DFT results

formula; symmetry; case; theory; remark; result; measured
orthorhombic ordered Sn₀.₅Ge₀.₅O₂(010); Cmmm; 13.1 Å thick film; SevenNet-l3i5 (machine-learned potential); -; surface energy 0.93 J m-2; -
GeSiO4; C2; -; HSE; -; "theoretical maximum bandgap in the neighbourhood of the Fermi energy 6.007 eV; theoretical energy of the lowest unoccupied state relative to the highest occupied state 6.007 eV"; -
zinc-blende Sn₀.₅Ge₀.₅; -; neutral Fᵢ, 32 atoms/cell; SCAN; doubtful; electronic density of states near the Fermi level (within about 0.4 eV) 0.123 states/eV per atom; -
orthorhombic CdSr₅O₆; Pmmm; -; GGA-PBEsol; -; theoretical band gap 2.18 eV; -
Nb5VN3; Cm; (010) surface, 18.2 Å film; GGA-PBE; -; E_vac − EF 3.82 eV; -
monoclinic VNbO₅; Cm; Ta_Nb, 1 of 4 replaced; B3LYP; -; "theoretical maximum bandgap in the neighbourhood of the Fermi energy 3.458 eV; theoretical energy of the lowest unoccupied state relative to the highest occupied state 3.458 eV"; -
rhombohedral ordered Ba₀.₂₅Sr₀.₇₅Si₂; R32; -; r2SCAN+rVV10; -; "S-wave velocity of the polycrystalline material 3.197 km/s; elastic Debye temperature θD 368.3 K"; -
hexagonal germanium oxide; P6₄22; -; LDA; doubtful: it includes the strain energy of another functional's geometry; ΔEf -1.67 eV atom⁻¹; GeO2 (phase not stated): formation enthalpy = -131.7 kcal/mol, or -1.904 eV/atom (298 K)
trigonal Mg₄H₂O₅; P-3m1; two-dimensional crystal, 2-layer; PBE+D3(BJ); -; cleavage energy Ecl 0.75 J m-2; -
monoclinic P₂SeS₂; Cm; -; PBE+D3(BJ); -; theoretical band gap 0.00 eV; -
cubic Laves phase Pd₂Sr; Fd-3m; Ag_Pd, 1 of 16 replaced; GGA-PBE; doubtful: it includes the strain energy of another functional's geometry; energy of substitution 0.46 eV; -
tetragonal Ti₂BaPbO₆; P4/mmm; -; HSE03; -; theoretical band gap 2.90 eV; -
In; Im-3m; (110) surface, 8.1 Å film; RPBE; doubtful; electronic density of states near the Fermi level (within about 0.2 eV) 0.542 states/eV per atom; -
trigonal Pd₆Si₂Ge; P3; -; GGA-PBEsol; -; "a 6.550 Å; c-axis lattice parameter 3.429 Å"; -
hexagonal VGaC₂; P6₃mc; -; GGA-PBEsol; -; B0 172 GPa; -
trigonal ordered Mg₀.₂₅Cd₀.₂₅Zn₀.₅O; P3m1; neutral V_Zn (site 4 of 4), 48 atoms/cell; GGA-PBE; -; "average outward breathing displacement of the defect's nearest neighbours 0.379 Å; maximum host-atom displacement 0.422 Å"; -
rhombohedral Zn₂NCl; R3m; -; PBE+D3(BJ); -; V/N 16.6 Å3/atom; -
orthorhombic La₄N₂S₃(100); Pnnm; 13.6 Å thick film; GGA-PBE; -; CBM depth below vacuum 2.50 eV; -
trigonal GaInNAs; P3m1; neutral In_Ga (next to 1 N), 32 atoms/cell; GGA-PBEsol; -; maximum host-atom displacement 0.166 Å; -
monoclinic AlYGaScN₄; Pm; -; PET-OMat-S (machine-learned potential); -; ΔEf -1.23 eV atom⁻¹; -
ordered BiSbS₁.₅Te₁.₅; -; two-dimensional crystal; WC; doubtful; CBM depth below vacuum 5.08 eV; -
Bi₃SbTe₆; -; neutral Bi_Te (site 2 of 6) in a sheet, 20 atoms/cell; GGA-PBE; doubtful; E_vac − EF 4.83 eV; -
Al2AsSb; P-4m2; neutral Al vacancy, 32-atom cell, from the pure elements; MACE-MPA-0 (machine-learned potential); -; formation enthalpy 1.96 eV; -
trigonal ordered Sc₀.₂₅Ga₀.₅Al₀.₂₅N; P3m1; -; GGA-PBEsol; -; "theoretical maximum bandgap in the neighbourhood of the Fermi energy 2.389 eV; theoretical energy of the lowest unoccupied state relative to the highest occupied state 2.389 eV"; -
antifluorite lithium selenide; -; -; PET-OMAD-S (machine-learned potential); -; V/N 17.5 Å3/atom; volume = 18.05 Å³/atom (diffraction)
ZrSnS4; Imma; -; optB88-vdW; -; directionally averaged hole effective mass (harmonic mean) 0.651 m0; -
trigonal GaIn₂N₃; P3m1; Cd_In (site 1 of 4), 25% Cd substitution; PBE+D3(BJ); -; theoretical energy of the lowest unoccupied state relative to the highest occupied state 0.000 eV; -
cubic Ru₂NbTi(110); Fm-3m; 8.8 Å thick film; r²SCAN; doubtful; electronic density of states near the Fermi level (within about 0.2 eV) 0.680 states/eV per atom; -
monoclinic Al₃Ga₃AsP₅; Cm; -; AM05; doubtful: it includes the strain energy of another functional's geometry; mixing energy relative to GaAlAs₂ and GaAlP₂ in the P1 structure 3.752 meV/atom; -
cubic CeLa₃; Pm-3m; -; GGA-PBEsol; -; "ΔE_mix vs. Fm-3m Ce and Fm-3m La 82.61 meV/atom; electronic density of states near the Fermi level (within about 0.4 eV) 2.697 states/eV per atom"; -
trigonal Ga₂NP; P3m1; neutral V_P (site 1 of 2), relative to the pure elements, supercell of 32 atoms; PET-OMat-S (machine-learned potential); -; formation enthalpy 1.55 eV; -
monoclinic MoNbS₄; Cm; two-dimensional crystal, layer count 1; GGA-PBE; doubtful: the gap is so narrow that the bands may be crossed or inverted; theoretical smallest valence-to-conduction band gap at the same k-point 0.215 eV; -